First-principles data

With BLYP+D3(BJ), we obtain for ordered In0.5AlGa0.5O3 (space group R3) (remark: doubtful) a m_h* (harmonic average over directions) of 1.747 m_0.
Calculations on rutile RuO2 with DFT-LDA yield a cell volume per atom of 10 Å³ per atom. In the lab, RuO2 (P42/mnm) shows a volume of 10.46 Å³/atom (diffraction).
Calculations on cinnabar-type CdTe with LDA+U+SOC yield a cell volume per atom of 29 Å³ per atom. When CdTe (F-43m) is measured, the volume is 34.01 Å³/atom (diffraction).
With DFT (PBE), we obtain for ordered ZnSn0.5Ge0.5O3 (space group R3) an average electron effective mass of 0.22 m_0.
Calculations on GaAl3N4 (space group Pm) with HSE06@PBE yield a theoretical minimum direct energy gap of 4.901 eV. Measurements on GaAl3N4 (alloy, P63mc) find a band gap of 5.2 eV (film, doped, 295 K, photoluminescence).
Calculations on In3NP2 (space group P3m1) with WC (remark: doubtful: it includes the strain energy of another functional's geometry) yield an enthalpy of formation of 0.0 eV per atom.
Calculations on CaMg2Sb2 (space group P-3m1) with HSE06@PBE yield a theoretical band gap of 1.3 eV.
Calculations on NaTlO (space group P63mc) (under biaxial strain of -0.5% in the (0001) plane) with PBEsol+D3(BJ) yield a theoretical band gap of 0.8 eV.
Calculations on NbMoN2 (space group P3m1) with DFT (PBE) yield a cell volume per atom of 13 Å³ per atom.
Calculations on Ba3Al2Si2 (space group Immm) with r2SCAN meta-GGA yield an a-axis lattice constant of 4.306 angstrom, a unit-cell parameter b of 5.141 angstrom, a unit-cell parameter c of 19.95 angstrom, a mass density of 3.925 g/cc, a nearest-neighbor distance averaged over all atoms of 2.970 angstrom and a minimum first-shell distance around Al of 2.545 angstrom. Measurements on it find a = 4.204, b = 5.081, c = 19.57 Å (diffraction, on the paper's own axes).
With DFT (PBEsol), we obtain for Pb2RuTaO6 (space group P4/mmm) (uniaxially strained by +2% along [001], zero transverse strain) a density of states within about 0.2 eV of the Fermi energy of 0.295 states/eV per atom, an electron spin polarization in an energy window around E_F of -41.16 %, a maximum local spin moment of 0.727 μ_B, an elastic strain energy of 5.092 meV atom⁻¹ and a uniaxial tensile stress (negative in compression) of 6.597 GPa.
With DFT (PBE), we obtain for PdAuCu2Sn2 (space group Cmcm) an enthalpy of formation of -0.2 eV per atom.
With LAK, we obtain for NiSb (space group Cmcm) a density of states within about 0.4 eV of the Fermi energy of 0.442 states/eV per atom.
Calculations on ordered MgS0.5Se0.5 (space group P3m1) with PET-OMAD-S (machine-learned potential) yield a frequency of the lowest Γ-point optical mode (negative values denote imaginary frequencies) of 61.30 cm^-1.
With PBE+D3(BJ), we obtain for Cs3BrI2 (space group C2/m) (at a pressure of 3 GPa) a theoretical minimum direct energy gap of 4.145 eV.
With DFT (PBE), we obtain for MgHgPbSe3 (space group P-6) a cell volume per atom of 27 Å³ per atom.
Calculations on WZrS2Te2 (space group P-6m2) (in the unit cell of WMoS2Te2) with HSEsol yield a theoretical band gap of 0.0 eV.
With SevenNet-l3i5 (machine-learned potential), we obtain for Cu6AuSn (space group P4/mmm) a cell volume per atom of 14 Å³ per atom.
With PET-OMat-S (machine-learned potential), we obtain for Ga3AlAs4 (space group R3m) (+4.5% uniaxial strain along [1-100], other dimensions held) an elastic strain energy of 16.93 meV atom⁻¹ and a uniaxial tensile stress (negative in compression) of 4.881 GPa.
With DFT (PBEsol), we obtain for paraelectric LiNbO3 (under biaxial strain of +1.5% in the (0001) plane) a theoretical minimum direct energy gap of 2.589 eV. Measurements on unstrained LiNbO3 (R3c) find a smallest direct gap of 3.9 eV (single crystal, 298 K, direct transition).
Calculations on CdSiN2 (space group P-6m2) (on the lattice of ZnSiN2) with r²SCAN+D3(BJ) yield a density of states within about 0.2 eV of the Fermi energy of 0.340 states/eV per atom and an average v_F of 5.709 10⁵ m/s.
Calculations on BaCa2Bi2 (space group P-3m1) with PET-OMat-S (machine-learned potential) yield an enthalpy of formation of -0.9 eV per atom.
With MACE-MPA-0 (machine-learned potential), we obtain for NaLaMn2O6 (space group P4/mmm) (remark: not the ground state) a single-crystal elastic constant C44 of 67.18 GPa.
Calculations on ordered AlP0.25As0.75 (space group Amm2) (+2.25% biaxial (001) strain at constant perpendicular cell length) with mBJ yield a theoretical band gap of 2.1 eV.
Calculations on WTiSi2 (space group Pmc21) with MACE-MPA-0 (machine-learned potential) (remark: doubtful: it relaxed to a cell whose proportions differ from the given one's by over 8%) yield a cell volume per atom of 14 Å³ per atom.
Calculations on a nanosheet of ordered Zr0.5Ti0.5Se1.5Te0.5 with DFT (PBEsol) yield an a-axis lattice constant of 3.615 angstrom, a unit-cell parameter b of 6.352 angstrom, a nearest-neighbor distance averaged over all atoms of 2.605 angstrom and a separation of the outermost nuclei along the surface normal of 3.469 angstrom.
With revPBE, we obtain for NaCl-type HgS a density of states within about 0.2 eV of the Fermi energy of 0.398 states/eV per atom, an average v_F of 4.722 10⁵ m/s, a Voigt–Reuss–Hill shear modulus of 22.82 GPa, a polycrystalline Young's modulus (Hill) of 62.41 GPa, a single-crystal elastic constant C44 of 21.44 GPa and an aggregate shear-wave velocity V_S of 1.592 km/s. Measurements on HgS (cinnabar, P3121) find a transverse speed of sound of 1.27 km/s.
With r²SCAN+rVV10, we obtain for Mg3GaAlO6 (space group R3m) an average electron effective mass of 0.37 m_0.
Calculations on Cu2CdSiSe4 (space group I-4) (uniaxial [001] strain of +1%) with DFT (PBEsol) yield a cell volume per atom of 22 Å³ per atom.
Calculations on layered LiTiO2 (space group R-3m) (+0.8% uniaxial strain along [1-100]) with DFT (PBEsol) yield an a-axis lattice constant of 2.893 angstrom, a unit-cell parameter c of 14.80 angstrom, a mass density of 4.051 g/cc, a nearest-neighbor distance averaged over all atoms of 2.055 angstrom, a minimum first-shell distance around O of 2.041 angstrom and a distance from O to its farthest first-shell neighbor of 2.117 angstrom. Experiment gives unstrained LiTiO2 (Fm-3m) a density of 3.8 g/cm³ (powder, cubic, disordered Li and Ti).
Calculations on B-Nb2O5 with r2SCAN meta-GGA yield a mass density of 5.225 g/cc, a nearest-neighbor distance averaged over all atoms of 1.859 angstrom, an a-axis lattice constant of 12.80 angstrom, a unit-cell parameter b of 4.891 angstrom, a unit-cell parameter c of 5.577 angstrom and a ∠(a, c) of the conventional cell of 104.5 deg. Experiment gives Nb2O5 (C2/c) a density of 5.29 g/cm³ (B, X-ray) and a = 12.73 Å (crystal structure determination, on the paper's own axes).
Calculations on spinel FeNi2S4 (under biaxial strain of -1.5% in the (111) plane) with DFT (PBEsol) yield an a-axis lattice constant of 9.205 angstrom, a mass density of 5.138 g/cc, a nearest-neighbor distance averaged over all atoms of 2.126 angstrom, a minimum first-shell distance around Fe of 2.074 angstrom, a distance from Fe to its farthest first-shell neighbor of 2.076 angstrom and a relative change in the (111) interplanar spacing of 1.698 %. Experimentally, unstrained FeNi2S4 (Fd-3m) has a = 9.465 Å (powder, X-ray diffractometer). Experimentally, unstrained FeNi2S4 (violarite, spinel type, Fd-3m) has a density of 4.725 g/cm³ (298 K, X-ray diffraction).